Cu2InAlSe2S2 (P1)
functional: HSEsol
formation energy per atom: -0.8 eV atom⁻¹

GeSb4Se7 (P-3m1)
functional: HSE06+D3
remark: without spin-orbit coupling
calculated bandgap energy: 0.1 eV

RbIn3S5 (P2/m)
functional: HSE06
electronic contribution to the dielectric constant: 5.35
lowest optical phonon frequency ω_opt(Γ): -17 cm⁻¹
ω_max(Γ) with LO–TO splitting: 352 cm⁻¹

Ca3Al2Sn2SiO12 (I41/acd)
functional: HSE06
calculated minimum direct band gap: 5.53 eV
volumetric mass density: 4.43 g/cm³
signed distance to the hull of all other phases (positive above): -15 meV atom⁻¹

alpha-GeSe (Pnma)
functional: r²SCAN+rVV10
lattice thermal conductivity along the a axis at 300 K from the Boltzmann transport equation with r2SCAN: 1.40 W/m-K
lattice thermal cond. κ_latt ∥ b (T = 300 K, r2SCAN, Boltzmann eq.): 9.00 W/m-K
c-axis phonon thermal conductivity κph at T = 300 K (Boltzmann transport equation, r²SCAN meta-GGA): 3.64 W/m-K
r2SCAN BTE mean free path Λ50 at 50% thermal conductivity accumulation at 300 K: 23.9 nm
average lattice thermal conductivity κL at 300 K without isotope scattering (Boltzmann transport equation, r2SCAN): 4.93 W/m-K
4-phonon to total scattering rate ratio for heat-carrying modes (phonon BTE, r2SCAN, 300 K): 12.2 %
observed: thermal conductivity 1.57 W/(m K) (polycrystal, 94% dense, 300 K, laser flash), thermal conductivity 2.5 W/(m K) (300 K)

rhombohedral alite (Ca3SiO5)
functional: r2SCAN
bulk elastic modulus: 109 GPa

orthorhombic perovskite PrGaO3
functional: r²SCANh
remark: without LO-TO splitting
highest phonon wavenumber at q = 0 (without LO–TO splitting): 719 cm⁻¹

KAu4Ga4 (P42/nmc)
functional: Meep, on r²SCAN
wire-grid PER at 248 nm: 14.7 dB
wire-grid polarizer transmittance at 248 nm: 39 %